Within DFT (LDA), PdRbCsSi₂ (space group No. 156) is found to have a c13 of 3.61 GPa, a c33 of 175.8 GPa, a c44 of 1.62 GPa and a Voigt-Reuss-Hill Poisson ratio ν_VRH of 0.326. Within DFT (PBEsol), Ir₃Mn₂Ge (space group No. 194) (remark: not the ground state) is found to have a c13 of 134.7 GPa, a c33 of 352.4 GPa, a c44 of 10.58 GPa, a largest local spin magnetic moment μ_spin of 3.946 Bohr magnetons, a Voigt-Reuss-Hill Poisson ratio ν_VRH of 0.411 and a speed of sound (longitudinal, polycrystalline) of 4.325 km/s. Within DFT (PBEsol), AgLaCa (space group No. 107) (on the lattice of CaLaZn) is found to have a c13 of 30.29 GPa, a c33 of 49.91 GPa, a c44 of 23.62 GPa, a Voigt-Reuss-Hill Poisson ratio ν_VRH of 0.294, a speed of sound (longitudinal, polycrystalline) of 3.327 km/s and a polycrystalline transverse sound velocity of 1.798 km/s. AgNa₅As₂ (space group No. 166) was studied in DFT (PBEsol), where its c13 equals 9.25 GPa, its c33 equals 63.80 GPa, its c44 equals 6.01 GPa, its Voigt-Reuss-Hill Poisson ratio ν_VRH equals 0.326, its speed of sound (longitudinal, polycrystalline) equals 3.563 km/s and its polycrystalline transverse sound velocity equals 1.812 km/s. Sr2CdZnO2Se2 (space group P3m1) was studied in DFT (PBEsol), where its c13 equals 39.94 GPa, its c33 equals 78.68 GPa, its c44 equals 27.04 GPa, its Voigt-Reuss-Hill Poisson ratio ν_VRH equals 0.306, its speed of sound (longitudinal, polycrystalline) equals 4.232 km/s and its polycrystalline transverse sound velocity equals 2.237 km/s. Within vdW-DF-C09, PbSr₂O₄ (space group No. 139) is found to have a c13 of 63.39 GPa, a c33 of 213.0 GPa, a c44 of 47.74 GPa, a Voigt-Reuss-Hill Poisson ratio ν_VRH of 0.273, a speed of sound (longitudinal, polycrystalline) of 5.199 km/s and a polycrystalline transverse sound velocity of 2.904 km/s. Ca₂CN₂H₂ (space group No. 164) (on the lattice of Sr2CN2H2) was studied in DFT (PBEsol), where its c13 equals 11.42 GPa, its c33 equals 62.25 GPa, its c44 equals 19.67 GPa, its Voigt-Reuss-Hill Poisson ratio ν_VRH equals 0.179, its speed of sound (longitudinal, polycrystalline) equals 5.372 km/s and its polycrystalline transverse sound velocity equals 3.359 km/s. CoCsS₂ (space group No. 160) (on the lattice of CsIrS2) was studied in DFT (r2SCAN), where its c13 equals 19.71 GPa, its c33 equals 103.7 GPa, its c44 equals 29.21 GPa, its Voigt-Reuss-Hill Poisson ratio ν_VRH equals 0.201, its speed of sound (longitudinal, polycrystalline) equals 4.418 km/s and its polycrystalline transverse sound velocity equals 2.704 km/s. Pb₂SrTe₃ (space group No. 164) (on the lattice of SrSn2Te3) was studied in hybrid DFT (HSE06), where its c13 equals 37.84 GPa, its c33 equals 68.13 GPa, its c44 equals 42.13 GPa, its Voigt-Reuss-Hill Poisson ratio ν_VRH equals 0.270, its speed of sound (longitudinal, polycrystalline) equals 3.370 km/s and its polycrystalline transverse sound velocity equals 1.891 km/s. Within DFT (r2SCAN), SrBaSTe (space group No. 160) is found to have a c13 of 27.35 GPa, a c33 of 63.70 GPa, a c44 of 31.14 GPa, a Voigt-Reuss-Hill Poisson ratio ν_VRH of 0.248, a speed of sound (longitudinal, polycrystalline) of 3.944 km/s and a polycrystalline transverse sound velocity of 2.282 km/s. ZnSc2O (space group R-3m) (on the lattice of MgSc2O) was studied in DFT (PBEsol), where its c13 equals 21.06 GPa, its c33 equals 81.44 GPa, its c44 equals 26.97 GPa, its Voigt-Reuss-Hill Poisson ratio ν_VRH equals 0.234, its speed of sound (longitudinal, polycrystalline) equals 4.867 km/s and its polycrystalline transverse sound velocity equals 2.867 km/s. Within GFN1-xTB (tight binding), AlB₆As₇ (space group No. 146) is found to have a c13 of 59.66 GPa, a c33 of 300.6 GPa, a c44 of 88.95 GPa, a Voigt-Reuss-Hill Poisson ratio ν_VRH of 0.210, an empirical Vickers hardness estimate of 14.93 GPa and a speed of sound (longitudinal, polycrystalline) of 7.204 km/s. Within DFT (PBEsol), Co₃PdPt₂ (space group No. 156) is found to have a c13 of 144.8 GPa, a c33 of 406.6 GPa, a c44 of 82.33 GPa, a largest local spin magnetic moment μ_spin of 1.964 Bohr magnetons, a Voigt-Reuss-Hill Poisson ratio ν_VRH of 0.307 and a speed of sound (longitudinal, polycrystalline) of 5.187 km/s. Within DFT (r2SCAN), Sr3As2 (space group P-3m1) (remark: doubtful: it relaxed to a cell whose proportions differ from the given one's by over 8%) is found to have a c13 of 29.79 GPa, a c33 of 21.96 GPa, a c44 of 29.65 GPa, a Voigt-Reuss-Hill Poisson ratio ν_VRH of 0.295, a speed of sound (longitudinal, polycrystalline) of 3.258 km/s and a polycrystalline transverse sound velocity of 1.756 km/s. AuSi (space group No. 194) was studied in hybrid DFT (HSE06), where its c13 equals 74.04 GPa, its c33 equals 227.7 GPa, its c44 equals 10.79 GPa, its Voigt-Reuss-Hill Poisson ratio ν_VRH equals 0.419, its speed of sound (longitudinal, polycrystalline) equals 3.660 km/s and its polycrystalline transverse sound velocity equals 1.368 km/s. Within DFT (r2SCAN), RhCaO₆Br (space group No. 149) (on the lattice of SrRhO6Br) is found to have a c13 of 23.61 GPa, a c33 of 92.41 GPa, a c44 of 25.80 GPa, a Voigt-Reuss-Hill Poisson ratio ν_VRH of 0.261, a speed of sound (longitudinal, polycrystalline) of 5.595 km/s and a polycrystalline transverse sound velocity of 3.184 km/s. Within rVV10, Co3AuAl4 (space group P3m1) is found to have a c13 of 73.93 GPa, a c33 of 225.3 GPa, a c44 of 31.85 GPa, a largest local spin magnetic moment μ_spin of 1.361 Bohr magnetons, a Voigt-Reuss-Hill Poisson ratio ν_VRH of 0.362 and a speed of sound (longitudinal, polycrystalline) of 4.902 km/s. Cd₃Be₃SeTe₅ (space group No. 156) was studied in DFT (r2SCAN), where its c13 equals 29.64 GPa, its c33 equals 115.4 GPa, its c44 equals 16.30 GPa, its Voigt-Reuss-Hill Poisson ratio ν_VRH equals 0.310, its speed of sound (longitudinal, polycrystalline) equals 3.782 km/s and its polycrystalline transverse sound velocity equals 1.986 km/s. Within rVV10, TiV₄SSe₉ (space group No. 156) is found to have a c13 of 19.71 GPa, a c33 of 45.25 GPa, a c44 of 14.27 GPa, a largest local spin magnetic moment μ_spin of 0.873 Bohr magnetons and a Voigt-Reuss-Hill Poisson ratio ν_VRH of 0.238. Within DFT (r2SCAN), Tl₂HCl (space group No. 123) is found to have a c13 of 5.94 GPa, a c33 of 55.80 GPa, a c44 of 2.41 GPa and a Voigt-Reuss-Hill Poisson ratio ν_VRH of 0.356. Within optPBE-vdW, GaInSe₂ (space group No. 123) is found to have a c13 of 42.12 GPa, a c33 of 74.52 GPa, a c44 of 17.94 GPa, a Voigt-Reuss-Hill Poisson ratio ν_VRH of 0.345, a speed of sound (longitudinal, polycrystalline) of 3.511 km/s and a polycrystalline transverse sound velocity of 1.708 km/s. Zr2WAl (space group P4/mmm) (on the lattice of Ti2WAl) was studied in optPBE-vdW, where its c13 equals 187.0 GPa, its c33 equals 294.2 GPa, its c44 equals 96.16 GPa, its Voigt-Reuss-Hill Poisson ratio ν_VRH equals 0.346, its speed of sound (longitudinal, polycrystalline) equals 5.829 km/s and its polycrystalline transverse sound velocity equals 2.827 km/s. Hf3TiS8 (space group R-3m) was studied in r2SCAN+D3(BJ), where its c13 equals 9.81 GPa, its c33 equals 36.99 GPa, its c44 equals 4.50 GPa and its Voigt-Reuss-Hill Poisson ratio ν_VRH equals 0.270. In the lab, CrB2 (P6/mmm) shows a C13 of 119.7 GPa (single crystal, 300 K, rectangular parallelepiped resonance), a C33 of 343.3 GPa (single crystal, 300 K, rectangular parallelepiped resonance), a C44 of 143.1 GPa (single crystal, 300 K, rectangular parallelepiped resonance), an ordered moment of 0.5 μB (for Cr, in a cycloidal order, by neutron scattering, on a very thin sample) and a Poisson's ratio of 0.206 (single crystal, 300 K, rectangular parallelepiped resonance). Within hybrid DFT (HSE06), AlB2-type CrB₂ is found to have a c13 of 62.30 GPa, a c33 of 392.7 GPa, a c44 of 168.4 GPa, a largest local spin magnetic moment μ_spin of 2.477 Bohr magnetons, a Voigt-Reuss-Hill Poisson ratio ν_VRH of 0.144 and a speed of sound (longitudinal, polycrystalline) of 9.977 km/s.